Compound & Symmetry & System & Theory & Remark & Result & experiment \\
\hline
MgInAlO4 & Imma & -2% uniaxial strain along [001] & PBEsol & - & maximum first-shell Al–neighbour separation r$_{max}$ 1.999 Å; ⟨ε$_⊥$⟩ 0.784 % & - \\
Cs3CoBr5 & I4/mcm & +1% biaxial strain in the (001) plane & SevenNet-0 (machine-learned potential) & - & average volume per atom 42.0 A^3/atom & unstrained Cs3CoBr5 (I4/mcm): volume = 37.39 Å³/atom (diffraction) \\
rhombohedral Zn$_3$CdMgS$_5$ & No. 160 & - & LDA & - & a-axis length 3.845 Å; length of lattice vector c 47.59 Å; calculated density 4.032 g/cm^3; average nearest-neighbor distance ⟨d$_{NN}$⟩ 2.326 Å & - \\
trigonal YCe$_2$O$_3$ & No. 164 & - & SevenNet-0 (machine-learned potential) & - & minimum optical phonon frequency ω$_{min}$ at the Γ point (imaginary modes negative) 97.33 cm⁻¹ & - \\
cubic Ga$_2$Si$_2$O$_7$ & No. 227 & pressure: 6 GPa & CHGNet 0.3.0 (machine-learned potential) & - & average volume per atom 8.6 A^3/atom & - \\
Sc2GaN3 & P63/mmc & - & HSE03 & - & calculated band gap 2.41 eV & - \\
rhombohedral FeNi$_3$ & No. 166 & - & PBE & - & net magnetic moment μ 1.10 μB/atom & FeNi3 (Cu3Au type, Pm-3m): saturation moment per atom = 1.2 μB (ordered, approximate) \\
hexagonal Al$_3$Ti$_2$C$_4$ & No. 194 & - & PBEsol & - & average volume per atom 10.6 A^3/atom & - \\
trigonal ZnMgSSe & No. 156 & - & MACE-MPA-0 (machine-learned potential) & - & average volume per atom 23.5 A^3/atom & - \\
rhombohedral Al$_3$Ga$_4$P$_7$ & No. 160 & biaxially strained by +2% in the (0001) plane & GFN1-xTB (tight binding) & - & average volume per atom 22.7 A^3/atom & - \\
orthorhombic AlZn$_3$Pt$_3$Si & No. 38 & - & PW91 & doubtful: it includes the strain energy of another functional's geometry & formation energy -0.51 eV/atom & - \\
tetragonal Sc$_2$O$_2$Se & No. 139 & pressure: 10 GPa & HSE06 & - & calculated lowest direct bandgap 3.256 eV & - \\
trigonal GeC & No. 156 & biaxially strained by -4.5% in the (0001) plane & GFN1-xTB (tight binding) & - & average volume per atom 11.6 A^3/atom & - \\
orthorhombic LiO$_4$Cl & No. 63 & - & PBEsol & - & average volume per atom 12.2 A^3/atom & LiO4Cl (Pnma): volume = 12.05 Å³/atom (diffraction) \\
hexagonal Zn$_3$Sc & No. 194 & - & PBE & - & DOS within ~0.2 eV of E$_F$ 0.501 states/eV per atom & - \\
cubic MoLiCsSe$_4$ & No. 216 & - & PBEsol & - & formation energy -0.56 eV/atom & - \\
trigonal VMo$_3$S$_4$Se$_4$ & No. 156 & - & rSCAN & - & DOS within ~0.4 eV of E$_F$ 0.076 states/eV per atom; near-E$_F$ spin polarization -30.62 %; maximum site-projected spin moment 0.985 μB & - \\
orthorhombic Ti$_3$HfN$_4$ & No. 65 & - & LDA & - & average volume per atom 9.6 A^3/atom & - \\
β-K2SO4-type Ba$_2$SiO$_4$ & - & biaxially strained by +1.5% in the (010) plane & PBEsol & - & ΔE vs. the undeformed cell 2.852 meV per atom; direction-averaged in-plane stress σ$_{ip}$ (positive for tension) 2.115 GPa & - \\
trigonal CSi$_7$ & No. 156 & - & PBEsol & - & formation energy 0.23 eV/atom & - \\
PtNiSi2 & Pmc21 & - & PET-OMat-S (machine-learned potential) & - & average volume per atom 13.7 A^3/atom & - \\
HfZrN2 & P4/nmm & -2% biaxial strain in the (001) plane & SevenNet-0 (machine-learned potential) & - & ΔE vs. the undeformed cell 13.10 meV per atom; direction-averaged in-plane stress σ$_{ip}$ (positive for tension) -8.910 GPa & - \\
orthorhombic Sn$_8$CuAu & No. 21 & biaxially strained by -0.5% in the (001) plane & SevenNet-l3i5 (machine-learned potential) & - & average volume per atom 25.4 A^3/atom & - \\
monoclinic NiRuSi$_2$ & No. 4 & +1% strain applied along the [010] axis & MACE-MPA-0 (machine-learned potential) & - & average volume per atom 12.2 A^3/atom & - \\